Calculated properties

- tetragonal CuAlSnS4 (space group P4122): HSE06 hybrid DFT theoretical minimum direct band gap 1.85 eV, theoretical electronic band gap E_g with SOC included 1.77 eV
- rhombohedral Sr4CaCl10 (space group R-3m): HSE06 hybrid DFT cell volume per atom 28.0 A^3/atom
- tetragonal Ba2MnO4 (space group I4/mmm): r2SCAN meta-GGA density ρ 6.41 g/cm3, signed distance to the hull of all other phases (positive above) 30 meV/atom, cohesive energy 5.32 eV per atom
- orthorhombic Cd2ZnO3 (space group Cmc21): the study of doping limits (r2SCAN, against HSE06's band edges) p-type pinning level E_pin − E_VBM 0.30 eV, E_C − E_F at the n-type doping limit -2.15 eV
- CaSnSe2 (space group I41/amd), (100) surface: r2SCAN+rVV10 IP 4.26 eV
- beta-magnesium pyrophosphate (space group C2/m): HSE06 hybrid DFT theoretical band-gap energy 7.49 eV
- hexagonal Ti2CdN (space group P63/mmc): r2SCAN meta-GGA E_form -1.12 eV per atom
- rhombohedral La7Ag8GaO16 (space group R-3m), without spin polarization: B3LYP E_form -2.26 eV per atom
- orthorhombic NiRhGe (013) (space group Pnma), without spin polarization: r2SCAN meta-GGA surface formation energy 1.83 J/m²
- orthorhombic ThFeAl4 (space group Cmcm): r2SCAN meta-GGA bulk modulus B_0 96 GPa
- orthorhombic IrIn3 (space group Pnma): r2SCAN meta-GGA magnetic moment 0.00 μB/atom
- Hf4ZrNbSi4 (space group P4/m): r2SCAN meta-GGA density ρ 9.48 g/cm3, cohesive energy 6.48 eV per atom, D(E_F) 0.529 per eV per atom
- gallium antimonide (GaSb): DFT-LDA G-modulus 33 GPa, tensile modulus 83 GPa [expt.: shear modulus 34.2 GPa (isotropic average of measured elastic constants), Young's modulus 88 GPa (zincblende, isotropic polycrystal average)]
- rhombohedral As3Te4 (space group R-3m): r2SCAN+rVV10 cell volume per atom 26.8 A^3/atom
- tetragonal LaPd2Ge3 (space group I4/mmm): revTPSS cell volume per atom 19.3 A^3/atom
- orthorhombic Hf4In5Al (space group Cmmm): r2SCAN+rVV10 E_form -0.18 eV per atom
- rhombohedral NiSi64 (space group R-3m), C interstitial defect (C_i): r2SCAN meta-GGA relaxation volume of one C interstitial 4.8 Å3, change in total magnetization of the cell upon insertion of one C atom 0.00 Bohr magnetons
- In3SbTe2 (space group Immm): r2SCAN+rVV10 magnetic moment 0.00 μB/atom
- Er2Ni12Ge7 (space group P-6): r2SCAN meta-GGA E_form -0.48 eV per atom
- cubic TlPd3O4 (111) (space group Fm-3m): r2SCAN meta-GGA (remark: may be polar) surface formation energy 1.27 J/m²
- Y12Bi3PaO28 (space group C2/m), (40-1) surface: r2SCAN meta-GGA surface formation energy 0.96 J/m²
- monoclinic KSnBr2F (space group P21/m): G0W0@r2SCAN (with r2SCAN's spin-orbit coupling added) theoretical lowest direct G₀W₀ quasiparticle gap including SOC 4.69 eV, theoretical energy of the minimum direct gap above E_g in G₀W₀ with SO coupling 0.00 eV
- Mn4Ir7Ge6 (space group Im-3m): r2SCAN meta-GGA cell volume per atom 15.3 A^3/atom
- pyrite-type MgSe2: DD-RSH-CAM with spin-orbit coupling offset of the lowest direct gap above the band gap calculated with DD-RSH-CAM 0.22 eV